Within MACE-MPA-0 (machine-learned potential), Cr2Ir5Au (I4/mmm) is found to have an average volume per atom of 14.4 Å^3/atom.
Within r²SCAN+rVV10, MgScTiCSn (Pmmm) (+0.75% uniaxial strain along [010]) is found to have an average volume per atom of 16.8 Å^3/atom.
NaAlH2 (Cmcm) was studied in PET-OMat-S (machine-learned potential), where its average volume per atom equals 15.9 Å^3/atom.
Within DFT (LDA), 3R-WS2 (+2.4% uniaxial strain along [11-20]) is found to have an average volume per atom of 17.0 Å^3/atom. In experiments on unstrained WS2 (R3m), the volume is 17.74 Å³/atom (diffraction).
KSbS2 (C2/c) (+1.5% uniaxial strain along [010]) was studied in DFT (r2SCAN), where its average volume per atom equals 30.1 Å^3/atom.
WNi3Zn2 (P4/mmm) was studied in hybrid DFT (HSE06), where its average volume per atom equals 12.2 Å^3/atom.
Within DFT-PBEsol, Pb2Zn3S2Se3 (R3m) is found to have an average volume per atom of 26.2 Å^3/atom.
ZnO (F-43m) (-0.8% uniaxial strain along [110]) was studied in hybrid DFT (HSE06), where its average volume per atom equals 11.9 Å^3/atom. In experiments on unstrained ZnO (P63mc), the volume is 11.90 Å³/atom (293 K, diffraction).
Within DFT-PBEsol, Sc3RuAg2 (P4/mmm) is found to have an average volume per atom of 18.1 Å^3/atom.
Ta2WNbC4 (Cmmm) was studied in DFT (r2SCAN), where its average volume per atom equals 10.9 Å^3/atom.
MgHf2Rh (P4mm) (at 6 GPa) was studied in DFT (LDA), where its average volume per atom equals 17.2 Å^3/atom.
Cd2Hg3S5 (R3m) was studied in hybrid DFT (HSE06), where its average volume per atom equals 25.8 Å^3/atom.
Rb2LiBi (Cmcm) was studied in HISS, where its average volume per atom equals 41.5 Å^3/atom.
Within EAM (force field), Pt2AgAu5 (I4/mmm) is found to have an average volume per atom of 16.3 Å^3/atom.
Within DFT-PBEsol, In2AlSb3 (Imm2) is found to have an average volume per atom of 32.6 Å^3/atom.
In3AlNAs3 (Cm) was studied in HSEsol, where its average volume per atom equals 22.6 Å^3/atom.
YSc2AlN4 (Pmmm) was studied in DFT (r2SCAN), where its average volume per atom equals 11.5 Å^3/atom.
Within r²SCAN+D3(BJ), LaPt2ZnAg (F222) is found to have an average volume per atom of 19.8 Å^3/atom.
Within DFT-PBEsol, MgAg2SnSe4 (P-42m) is found to have an average volume per atom of 26.7 Å^3/atom.
Mo2RuIr5Al4 (I4/mmm) (-0.8% uniaxial strain along [100]) was studied in DFT (r2SCAN), where its average volume per atom equals 13.7 Å^3/atom.
Within optB88-vdW, Hf2ZrGa3 (Cmmm) (+2.25% biaxial strain in the (001) plane) is found to have an average volume per atom of 18.9 Å^3/atom.
Within DFT (LDA), fluorite-type PtAl2 is found to have an average volume per atom of 16.8 Å^3/atom. Experiment gives PtAl2 (Fm-3m) a volume of 17.20 Å³/atom (diffraction).
Pd3Au (I4/mmm) (at 2 GPa) was studied in SevenNet-0 (machine-learned potential), where its average volume per atom equals 15.9 Å^3/atom.
Within DFT (r2SCAN), Sr2Al3Ga5S14 (P1) is found to have an average volume per atom of 24.5 Å^3/atom.